[r²SCAN+D3(BJ)] C28H32CdO9 in C2, monoclinic, external pressure of 3 GPa: atomic volume = 7.9 Å3/atom [observed: C28H32CdO9 (C2) at ambient pressure: volume 9.73 Å³/atom (295 K, diffraction)]
[r2SCAN meta-GGA] Cd5Mg2S5Se2 in Cm, monoclinic: cell length a = 13.80 Å, b-axis length = 4.169 Å, lattice constant c = 12.46 Å, density = 4.320 g/cc, mean NN distance = 2.515 Å, lattice angle β of the conventional cell = 95.40 deg
[TM] Ta3NaRb2S9 in P-3m1, trigonal (remark: doubtful: it includes the strain energy of another functional's geometry): heat of formation = -1.02 eV per atom
[HISS] Ca4Ir2Co2AlGa in C2: D(E) averaged from about 0.2 eV below to about 0.2 eV above EF = 0.330 states/eV per atom, electron spin polarization in an energy window around EF = 12.12 %, maximum atom-resolved spin moment = 1.881 μB